First-principles data

Task: estimate the r2SCAN+U result for Ni3Ti(PO4)4 (Pm).
Answer: modulus of rigidity (G) 55.3 GPa, Young's modulus E 129 GPa, Poisson's ratio (μ) 0.17, mass density 3.81 g cm⁻³, hydrostatic bulk modulus 64.9 GPa and universal elastic anisotropy index 0.24

Q: What does r2SCAN meta-GGA give for Mg2RuGa (P6_3/mmc)?
A: The modulus of rigidity (G) is 39.5 GPa, the Young's modulus E is 104 GPa, the Poisson's ratio (μ) is 0.31, the mass density is 5.20 g cm⁻³, the hydrostatic bulk modulus is 87.1 GPa and the universal elastic anisotropy index is 0.24.

Q: What does r2SCAN+rVV10 give for BiTeI (P3m1)?
A: The modulus of rigidity (G) is 11.9 GPa, the Young's modulus E is 29.8 GPa, the Poisson's ratio (μ) is 0.26, the mass density is 6.68 g cm⁻³, the hydrostatic bulk modulus is 19.3 GPa and the universal elastic anisotropy index is 1.4.
Experimentally, it has a density of 6.91 g/cm³ (experimental density) and a bulk modulus of 20.5 GPa (third-order Birch-Murnaghan fit).

Q: What does r2SCAN meta-GGA give for Ta3C2 (R-3m)?
A: The modulus of rigidity (G) is 178 GPa, the Young's modulus E is 444 GPa, the Poisson's ratio (μ) is 0.25, the mass density is 14.8 g cm⁻³, the hydrostatic bulk modulus is 292 GPa and the universal elastic anisotropy index is 0.28.

Task: estimate the r2SCAN meta-GGA result for TiMnGe (P-62m).
Answer: modulus of rigidity (G) 75.7 GPa, Young's modulus E 186 GPa, Poisson's ratio (μ) 0.23, mass density 6.37 g cm⁻³, hydrostatic bulk modulus 114 GPa and universal elastic anisotropy index 0.37

Q: What does r2SCAN+rVV10 give for C6H8MnO4 (C2/c)?
A: The modulus of rigidity (G) is 11.1 GPa, the Young's modulus E is 29.6 GPa, the Poisson's ratio (μ) is 0.33, the mass density is 1.85 g cm⁻³, the hydrostatic bulk modulus is 26.5 GPa and the universal elastic anisotropy index is 3.5.

Task: estimate the r2SCAN meta-GGA result for Ca2Bi2O5 (P2_1/c).
Answer: modulus of rigidity (G) 29.9 GPa, Young's modulus E 76.8 GPa, Poisson's ratio (μ) 0.29, mass density 6.77 g cm⁻³, hydrostatic bulk modulus 47.0 GPa and universal elastic anisotropy index 1.8
Experiment gives Ca2Bi2O5 (P-1) a density of 6.468 g/cm³ (from XRD lattice parameters).

Q: What does r2SCAN meta-GGA give for PdSnS (P2_13)?
A: The modulus of rigidity (G) is 49.6 GPa, the Young's modulus E is 128 GPa, the Poisson's ratio (μ) is 0.29, the mass density is 7.26 g cm⁻³, the hydrostatic bulk modulus is 104 GPa and the universal elastic anisotropy index is 0.13.

Task: estimate the r2SCAN meta-GGA result for La2CuZn3Ga4 (P-4m2).
Answer: modulus of rigidity (G) 47.2 GPa, Young's modulus E 119 GPa, Poisson's ratio (μ) 0.26, mass density 7.06 g cm⁻³, hydrostatic bulk modulus 82.6 GPa and universal elastic anisotropy index 0.27

Task: estimate the r2SCAN+rVV10 result for K6MnS4 (P6_3mc).
Answer: modulus of rigidity (G) 12.6 GPa, Young's modulus E 32.5 GPa, Poisson's ratio (μ) 0.29, mass density 2.19 g cm⁻³, hydrostatic bulk modulus 25.7 GPa and universal elastic anisotropy index 0.10

Q: What does r2SCAN meta-GGA give for La3PdGa3Ge2 (P-62m)?
A: The modulus of rigidity (G) is 30.8 GPa, the Young's modulus E is 81.1 GPa, the Poisson's ratio (μ) is 0.32, the mass density is 7.11 g cm⁻³, the hydrostatic bulk modulus is 72.1 GPa and the universal elastic anisotropy index is 2.9.

Q: What does r2SCAN meta-GGA give for Ru3Ir (P63/mmc)?
A: The modulus of rigidity (G) is 202 GPa, the Young's modulus E is 509 GPa, the Poisson's ratio (μ) is 0.26, the mass density is 15.1 g cm⁻³, the hydrostatic bulk modulus is 352 GPa and the universal elastic anisotropy index is 0.09.

Q: What does r2SCAN meta-GGA give for WNi6Cu (P4/mmm)?
A: The modulus of rigidity (G) is 101 GPa, the Young's modulus E is 264 GPa, the Poisson's ratio (μ) is 0.31, the mass density is 11.2 g cm⁻³, the hydrostatic bulk modulus is 235 GPa and the universal elastic anisotropy index is 0.98.

Task: estimate the r2SCAN meta-GGA result for Ag7Hf6F31 (R-3).
Answer: modulus of rigidity (G) 28.9 GPa, Young's modulus E 78.6 GPa, Poisson's ratio (μ) 0.36, mass density 7.38 g cm⁻³, hydrostatic bulk modulus 90.8 GPa and universal elastic anisotropy index 0.17

Q: What does r2SCAN+U+rVV10 give for K2Mo2O5(C2O4)2·2H2O (P21/c)?
A: The modulus of rigidity (G) is 14.3 GPa, the Young's modulus E is 36.1 GPa, the Poisson's ratio (μ) is 0.27, the mass density is 2.77 g cm⁻³, the hydrostatic bulk modulus is 23.7 GPa and the universal elastic anisotropy index is 1.3.

Task: estimate the r2SCAN meta-GGA result for YMgAg4Al2 (R-3m).
Answer: modulus of rigidity (G) 29.5 GPa, Young's modulus E 79.1 GPa, Poisson's ratio (μ) 0.34, mass density 6.67 g cm⁻³, hydrostatic bulk modulus 79.9 GPa and universal elastic anisotropy index 1.8

Task: estimate the r2SCAN meta-GGA result for Sr3PtIn3Ge2 (P-62m).
Answer: modulus of rigidity (G) 37.3 GPa, Young's modulus E 91.7 GPa, Poisson's ratio (μ) 0.23, mass density 6.91 g cm⁻³, hydrostatic bulk modulus 56.3 GPa and universal elastic anisotropy index 0.30

Task: estimate the r2SCAN+rVV10 result for Sr2Si2Se5 (P21/c).
Answer: modulus of rigidity (G) 22.2 GPa, Young's modulus E 55.7 GPa, Poisson's ratio (μ) 0.25, mass density 4.49 g cm⁻³, hydrostatic bulk modulus 37.2 GPa and universal elastic anisotropy index 0.35

Task: estimate the r2SCAN meta-GGA result for NaHF2 (Pnnm).
Answer: modulus of rigidity (G) 15.2 GPa, Young's modulus E 40.1 GPa, Poisson's ratio (μ) 0.32, mass density 2.37 g cm⁻³, hydrostatic bulk modulus 36.2 GPa and universal elastic anisotropy index 0.59
In experiments on NaHF2 (R-3m), the density is 2.14 g/cm³.

Q: What does r2SCAN meta-GGA give for NbMnFe4 (F-43m)?
A: The modulus of rigidity (G) is 100 GPa, the Young's modulus E is 249 GPa, the Poisson's ratio (μ) is 0.24, the mass density is 7.81 g cm⁻³, the hydrostatic bulk modulus is 161 GPa and the universal elastic anisotropy index is 0.04.

Task: estimate the r2SCAN meta-GGA result for Zr3S (Cmcm).
Answer: modulus of rigidity (G) 58.8 GPa, Young's modulus E 152 GPa, Poisson's ratio (μ) 0.29, mass density 6.49 g cm⁻³, hydrostatic bulk modulus 123 GPa and universal elastic anisotropy index 0.33

Task: estimate the r2SCAN+U+rVV10 result for sodium hexachloromolybdate(III) (P-31c).
Answer: modulus of rigidity (G) 9.2 GPa, Young's modulus E 24.4 GPa, Poisson's ratio (μ) 0.33, mass density 2.57 g cm⁻³, hydrostatic bulk modulus 23.8 GPa and universal elastic anisotropy index 0.21

Q: What does r2SCAN+rVV10 give for C2H6BaN8O4 (C2/c)?
A: The modulus of rigidity (G) is 16.9 GPa, the Young's modulus E is 44.1 GPa, the Poisson's ratio (μ) is 0.31, the mass density is 2.74 g cm⁻³, the hydrostatic bulk modulus is 35.9 GPa and the universal elastic anisotropy index is 1.5.

Task: estimate the r2SCAN+rVV10 result for La6Bi3SbTe2 (C2/m).
Answer: modulus of rigidity (G) 31.2 GPa, Young's modulus E 79.0 GPa, Poisson's ratio (μ) 0.27, mass density 7.22 g cm⁻³, hydrostatic bulk modulus 56.4 GPa and universal elastic anisotropy index 2.1